Simulation summary

MACE-MPA-0 (machine-learned potential) predicts that Nb$_{4}$B$_{2}$SnTe (space group P$\bar{6}$m2) (remark: without LO-TO splitting) has a highest-frequency Γ mode without LO–TO splitting of 475 cm-1.
hybrid DFT (HSE06) predicts that aluminum gallium phosphide (AlGa$_{3}$P$_{4}$) (space group P3m1) (remark: without LO-TO splitting) has a highest-frequency Γ mode without LO–TO splitting of 455 cm-1.
DFT (r2SCAN) predicts that HgZn4SeTe4 (space group R3m) (remark: without LO-TO splitting) has a highest-frequency Γ mode without LO–TO splitting of 218 cm-1.
DFT (r2SCAN) predicts that CsYCdBr6 (space group P312) (remark: without LO-TO splitting) has a highest-frequency Γ mode without LO–TO splitting of 203 cm-1.
In the lab, unstrained PbSe (NaCl type, Fm-3m) shows a zone-centre TO phonon of 44 cm⁻¹ (77 K). DFT (PBEsol) gives rock-salt PbSe (+3.6% shear deformation between [001] and [110]) (remark: without LO-TO splitting) a highest-frequency Γ mode without LO–TO splitting of 59 cm-1.
PET-OMat-S (machine-learned potential) predicts that Sb$_{5}$AlN$_{3}$P$_{3}$ (space group P3m1) (remark: without LO-TO splitting) has a highest-frequency Γ mode without LO–TO splitting of 625 cm-1.
DFT (r2SCAN) predicts that TiRhCuPb (space group F-43m) (remark: without LO-TO splitting) has a highest-frequency Γ mode without LO–TO splitting of 184 cm-1.
B3PW91 predicts that calcium magnesium phosphide (CaMg$_{2}$P$_{2}$) (space group P$\bar{3}$m1) (remark: without LO-TO splitting) has a highest-frequency Γ mode without LO–TO splitting of 324 cm-1.
DFT (PBEsol) gives niobium nickel silicide (NbNiSi) (space group P$\bar{6}$2m) (remark: without LO-TO splitting) a highest-frequency Γ mode without LO–TO splitting of 436 cm-1.
DFT (PBEsol) gives calcium phosphide (CaP) (space group P$\bar{6}$m2) (remark: without LO-TO splitting) a highest-frequency Γ mode without LO–TO splitting of 314 cm-1.
DFT (PBEsol) gives CsICl$_{2}$ (space group P6$_{3}$/mmc) (in the RbICl$_{2}$ lattice) (remark: without LO-TO splitting) a highest-frequency Γ mode without LO–TO splitting of 296 cm-1.
PET-OMAD-S (machine-learned potential) gives L10 CuPd (remark: without LO-TO splitting) a highest-frequency Γ mode without LO–TO splitting of 220 cm-1.
DFT (LDA) gives NbW (space group Fd-3m) (-3% uniaxial strain along [001]) (remark: without LO-TO splitting) a highest-frequency Γ mode without LO–TO splitting of 266 cm-1.
DFT (PBEsol) gives LuSc3N4 (space group P4/mmm) (remark: without LO-TO splitting) a highest-frequency Γ mode without LO–TO splitting of 621 cm-1.
DFT (LDA) gives Cd2SSe (space group P-4m2) (remark: without LO-TO splitting) a highest-frequency Γ mode without LO–TO splitting of 285 cm-1.
DFT (r2SCAN) predicts that Cr$_{5}$Pb intermetallic (space group Cmmm) (remark: doubtful: it relaxed to a cell whose proportions differ from the given one's by over 8%; without LO-TO splitting) has a highest-frequency Γ mode without LO–TO splitting of 260 cm-1.
Measurements on InAgTe2 (I-42d) find a highest zone-centre phonon of 168 cm⁻¹ (far-infrared reflectivity). DFT (r2SCAN) gives chalcopyrite InAgTe$_{2}$ (remark: without LO-TO splitting) a highest-frequency Γ mode without LO–TO splitting of 164 cm-1.
r2SCAN+rVV10 gives thallium fluoride (TlF) (space group P4/nmm) (remark: without LO-TO splitting) a highest-frequency Γ mode without LO–TO splitting of 229 cm-1.
DFT (PBEsol) gives SrCo2GeP (space group I4mm) (remark: without LO-TO splitting) a highest-frequency Γ mode without LO–TO splitting of 398 cm-1.
DFT (PBEsol) predicts that nickel aluminum germanide (Ni$_{4}$AlGe$_{3}$) (space group Im$\bar{3}$m) (remark: without LO-TO splitting) has a highest-frequency Γ mode without LO–TO splitting of 290 cm-1.
DFT (r2SCAN) predicts that LiInTe2 (space group P-3m1) (at 2 GPa) (remark: without LO-TO splitting) has a highest-frequency Γ mode without LO–TO splitting of 261 cm-1.
PET-OMat-S (machine-learned potential) gives MnFeSn$_{2}$ intermetallic (space group Fm$\bar{3}$m) (remark: without LO-TO splitting) a highest-frequency Γ mode without LO–TO splitting of 195 cm-1.
DFT (r2SCAN) predicts that Zn$_{4}$Sb$_{2}$IBr (space group I$\bar{4}$) (in the Zn$_{4}$As$_{2}$IBr lattice) (remark: without LO-TO splitting) has a highest-frequency Γ mode without LO–TO splitting of 267 cm-1.
DFT (PBEsol) gives cesium lead bismuth fluoride (CsPbBiF$_{6}$) (space group P312) (remark: without LO-TO splitting) a highest-frequency Γ mode without LO–TO splitting of 408 cm-1.
MACE-MPA-0 (machine-learned potential) predicts that AgCoZnGa intermetallic (space group F$\bar{4}$3m) (remark: without LO-TO splitting) has a highest-frequency Γ mode without LO–TO splitting of 170 cm-1.
DFT (PBEsol) gives platinum telluride (PtTe$_{2}$) (space group P$\bar{3}$m1) (+1.5% shear deformation between [1$\bar{1}$00] and [11$\bar{2}$0]) (remark: without LO-TO splitting) a highest-frequency Γ mode without LO–TO splitting of 172 cm-1.
DFT (r2SCAN) predicts that Ta$_{2}$Ni$_{2}$Sn intermetallic (space group Cmmm) (in the Zr$_{2}$Ni$_{2}$Sn lattice) (remark: without LO-TO splitting) has a highest-frequency Γ mode without LO–TO splitting of 256 cm-1.
DFT (LDA) gives TiZnGa intermetallic (space group P$\bar{6}$m2) (remark: without LO-TO splitting) a highest-frequency Γ mode without LO–TO splitting of 287 cm-1.
hybrid DFT (HSE06) gives scandium indium oxide (ScInO$_{3}$) (space group P6$_{3}$/mmc) (remark: without LO-TO splitting) a highest-frequency Γ mode without LO–TO splitting of 651 cm-1.
rigid-ion Morse (force field) predicts that ZnZrO3 (space group R-3) (remark: without LO-TO splitting) has a highest-frequency Γ mode without LO–TO splitting of 787 cm-1.
DFT (LDA) predicts that magnesium cadmium oxide (MgCdO$_{2}$) (space group R3m) (at 2 GPa) (remark: without LO-TO splitting) has a highest-frequency Γ mode without LO–TO splitting of 588 cm-1.
DFT (PBEsol) predicts that Sn$_{2}$Pb$_{2}$Se$_{2}$STe (space group Cm) (under biaxial strain of +1% in the (001) plane) (remark: doubtful: differences from other cells or methods may come from unequal k-meshes, smearings or other settings; without LO-TO splitting) has a highest-frequency Γ mode without LO–TO splitting of 166 cm-1.